Simulation summary

formula	symmetry	system	functional	remark	result	measured
BiGaO3	R-3c	-	HSE06@PBE	-	computed band gap Eg 3.59 eV	-
orthorhombic TaNbP2	Imm2, No. 44	-	PBE	-	d_max from Nb to its first coordination shell 2.544 angstrom	-
hexagonal W6AlSiC4	P-6m2, No. 187	in the Ti6AlSiC4 lattice	r2SCAN+rVV10	-	computed band gap Eg 0.00 eV	-
PbZrO3	Amm2	-	MACE-MPA-0 (machine-learned potential)	-	atomic volume 15.3 A^3/atom	volume 14.36 Å³/atom (diffraction)
HfTi2Nb2N5	R-3m	-	PET-MAD-S 1.6 (machine-learned potential)	-	compression modulus 242 GPa	-
LiAlC2O6	R-3	-	BLYP	doubtful	direction-averaged hole mass mh (harmonic mean) 3.986 m_0	-
cubic AuGe2	Fm-3m, No. 225	-	LAK	-	atomic volume 21.5 A^3/atom	-
Ba2BiTaO6	P4/mmm	-	LAK	-	density of states N(E) averaged over approximately EF ± 0.2 eV 0.084 states/eV per atom	-
tetragonal ZrGeN2	P4/mmm, No. 123	-	PBEsol	-	elastic stiffness coefficient c13 111.6 GPa; elastic stiffness coefficient c33 359.4 GPa; elastic stiffness coefficient c44 45.99 GPa; Poisson's ratio (Voigt–Reuss–Hill average) 0.320; vL (polycrystal) 6.735 km s⁻¹; transverse wave speed cT in a polycrystalline solid 3.466 km s⁻¹	-
monoclinic CrNiAs2Se6	C2, No. 5	under 2 GPa pressure	rev-vdW-DF2	-	density of states N(E) averaged over approximately EF ± 0.2 eV 0.291 states/eV per atom; near-EF spin polarization -5.72 %; highest spin moment of any atom 2.322 μB	-
LuYNi4Si4	C2/m	-1.5% biaxial strain in the (001) plane	PBEsol	-	computed band gap Eg 0.00 eV	-
monoclinic Al3As2Sb	Cm, No. 8	-	r²SCAN	-	smallest first-neighbour distance of antimony 2.626 angstrom; d_max from Sb to its first coordination shell 2.659 angstrom	-
HfZr2Nb2N5	R3m	at 16 GPa	PET-OMAD-S (machine-learned potential)	-	atomic volume 10.6 A^3/atom	-
rhombohedral NbMoN2	R-3m, No. 166	-	PET-OMat-S (machine-learned potential)	-	atomic volume 10.6 A^3/atom	-
SnCSi2O8	P3m1	-	MACE-MPA-0+D3(BJ) (machine-learned potential)	-	heat of formation -1.97 eV/atom	-
half-Heusler HfNiSi	-	biaxially strained by -2.25% in the (001) plane, cell otherwise fixed	PBE	-	energy difference ΔE with respect to the unstrained lattice 20.21 meV/atom; mean biaxial stress (tension positive) -9.278 GPa	-
tetragonal Ni2PCl	P-4m2, No. 115	-	PBE	-	lowest optical phonon frequency at Γ (imaginary shown as negative) 114.0 cm⁻¹	-
monoclinic Ca2SbVO6	P2_1/c, No. 14	-	LAK	-	magnetization M 0.18 μB/atom	-
rhombohedral Be3MnAu3Hg	R3, No. 146	(0001) in-plane biaxial strain of +3%	PET-OMat-S (machine-learned potential)	-	energy difference ΔE with respect to the unstrained lattice 12.54 meV/atom; mean biaxial stress (tension positive) 4.325 GPa	-
WMoP2Br2	P-6m2	-	LDA	-	density of states N(E) averaged over approximately EF ± 0.2 eV 0.892 states/eV per atom	-
orthorhombic AlTaO4	Cmmm, No. 65	[100]–[001] shear strain: +3.6%	PBE	-	computed direct gap Eg,dir 1.856 eV	-
hexagonal PdNiSi	P-62m, No. 189	(11-20) in-plane biaxial strain of +2%	PBE	-	density of states N(E) averaged over approximately EF ± 0.2 eV 0.259 states/eV per atom; energy difference ΔE with respect to the unstrained lattice 6.739 meV/atom; mean biaxial stress (tension positive) 3.997 GPa	-
Ge2BiSb3Se8	Cm	-	LDA	doubtful: it includes the strain energy of another functional's geometry	heat of formation -0.23 eV/atom	-
trigonal TiW2S3Se3	P3m1, No. 156	-	rev-vdW-DF2	-	atomic volume 19.3 A^3/atom	-